| Compound | Space group | System | Theory | Remark | Result | measured |
|---|---|---|---|---|---|---|
| Al4CO4 | Cmc21 | - | TASK | - | median energy of the optical transitions 11.49 eV | - |
| NiAs-type BaO | - | - | HLE16 | - | theoretical smallest direct gap 3.870 eV | BaO (NaCl type, Fm-3m): smallest direct gap 3.98 eV (single crystal, 2 K, direct gap at X point) |
| BaRhWO6 | P312 | - | DFT (PBEsol) | - | net moment 0.11 μB/atom | - |
| FeO6RuSc2 | P4/mmm | - | r2SCAN meta-GGA | - | theoretical band gap 0.00 eV | - |
| NOZr3 | R-3 | shear strain of +3.38% between the [1-100] and [0001] directions | MS-B86bl | - | density of states within about 0.2 eV of the Fermi level 0.467 states/eV per atom | - |
| GeRu3 | Fm-3m | - | MACE-MPA-0 (machine-learned potential) | - | volume 14.1 Å³/atom | - |
| AuBiSn | P-43m | - | DFT-LDA | doubtful | density of states within about 0.4 eV of the Fermi level 0.516 states/eV per atom | - |
| Ba2SnZn7 | P-4m2 | - | BLYP | - | density of states within about 0.2 eV of the Fermi level 0.640 states/eV per atom | - |
| BaCaCuZn4Ge3 | P-4m2 | -1.5% biaxial strain in the (001) plane | r2SCAN meta-GGA | - | density of states within about 0.4 eV of the Fermi level 0.291 states/eV per atom; energy relative to the unstrained cell 2.468 meV/atom; mean in-plane stress, positive in tension -1.565 GPa | - |
| Cl6CuInTi | P312 | - | optB86b-vdW | - | theoretical smallest direct gap 0.337 eV | - |
| Nb6AgPd3 | Amm2 | - | DFT (PBEsol) | - | density of states within about 0.2 eV of the Fermi level 0.774 states/eV per atom; shear modulus (Hill average) 62.67 GPa; Young's modulus (Hill average) 169.3 GPa; Poisson's ratio (Hill average) 0.351; longitudinal speed of sound in a polycrystal 5.261 km/s; transverse speed of sound in a polycrystal 2.520 km/s | - |
| Ti4Mn2Rh4Au2Al3Ga | Fmm2 | -3% uniaxial strain along [010] | PET-OMAD-S (machine-learned potential) | - | volume 13.8 Å³/atom | - |
| Ca3Cl2Cu2O4 | I4/mmm | biaxially strained by +2% in the (100) plane, cell otherwise fixed | r2SCAN meta-GGA | - | mean distance to the nearest neighbour 2.243 Å; shortest distance from O to its first shell of neighbours 1.925 Å; longest distance from O to its first shell of neighbours 1.963 Å | - |
| Hf4TiMo | Amm2 | - | DFT (PBEsol) | - | volume 19.6 Å³/atom | - |
| Al2CoSn | Cmcm | - | MACE-MPA-0 (machine-learned potential) | - | energy of formation -0.21 eV/atom | - |
| ordered HfSe0.75Te1.25 | - | 2D sheet | DFT-LDA | - | density of states within about 0.2 eV of the Fermi level 0.219 states/eV per atom | - |
| Au2MnPt9 | P4/mmm | under biaxial strain of +0.75% in the (100) plane | OFR2 | - | net moment 0.38 μB/atom | - |
| cubic FeLaO3 | - | - | SCAN | - | volume 11.7 Å³/atom | FeLaO3 (Pnma): volume 12.10 Å³/atom (50 K, diffraction) |
| Ge2Hf2NiPt | R3m | - | MACE-MPA-0 (machine-learned potential) | - | volume 18.2 Å³/atom | - |
| Au3CrPd4 | I4/mmm | ferromagnetic | r2SCAN-L | - | net moment 0.46 μB/atom | - |
| Al2NOScSi | R-3m | - | DFT-LDA | - | theoretical band gap 0.00 eV | - |
| Cr5Cu | P4/mmm | - | r2SCAN meta-GGA | - | theoretical band gap 0.00 eV | - |
| B2 InRh | - | under biaxial strain of -0.5% in the (110) plane | r2SCAN meta-GGA | - | volume 16.5 Å³/atom | unstrained InRh (Pm-3m): volume 16.32 Å³/atom (diffraction) |
| Co2Ge | Pnma | spin polarization neglected | HSE12s | doubtful: it includes the strain energy of another functional's geometry | energy relative to the ferromagnetic start 954.9 meV per Co atom | - |